First-principles data

rock-salt NaBr (Fm3̄m, #225) by PBEsol => lattice parameter along the a axis 5.927 Å; vs expt.: a = 5.96 Å (rock-salt (B1), 298 K)
Na₃MoO₄Cl (P4/nmm, #129) by HSE06 => lattice parameter along the a axis 7.509 Å, lattice constant c 5.350 Å; vs expt.: a = 7.494, c = 5.341 Å (296 K, diffraction)
InF₃ (R3̄c, #167) by PBE+D3 => lattice parameter along the a axis 5.336 Å, lattice constant c 14.725 Å; vs expt.: a = 5.41, c = 14.377 Å (diffraction)
ThOSe (P4/nmm) by HSE06+D3 => lattice parameter along the a axis 3.980 Å, lattice constant c 6.942 Å; vs expt.: a = 4.038, c = 7.019 Å (PbFCl type, X-ray diffraction)
L21 Ni₂TiGa by B3LYP => lattice parameter along the a axis 5.904 Å; vs expt.: a = 5.88 Å (diffraction)
Pb7Bi4Se13 (C2/m) by revPBE+D3 (remark: D3 may have made this false) => lattice parameter along the a axis 14.051 Å, cell length b 4.235 Å, lattice constant c 23.695 Å, angle β between lattice vectors a and c 97.40 deg; vs expt.: a = 13.991, b = 4.262, c = 23.432 Å (300 K, on the paper's own axes)
KLuW2O8 (C2/c) by BLYP => lattice parameter along the a axis 11.096 Å, cell length b 10.464 Å, lattice constant c 7.694 Å, angle β between lattice vectors a and c 131.71 deg; vs expt.: a = 10.576, b = 10.214, c = 7.487 Å (single crystal, single-crystal X-ray diffraction, on the paper's own axes)
Ba₂In₂Se₅ (Pbca, #61) by HSEsol => lattice parameter along the a axis 12.203 Å, cell length b 13.575 Å, lattice constant c 13.127 Å; vs expt.: a = 12.225, b = 13.657, c = 13.182 Å (diffraction, on the paper's own axes)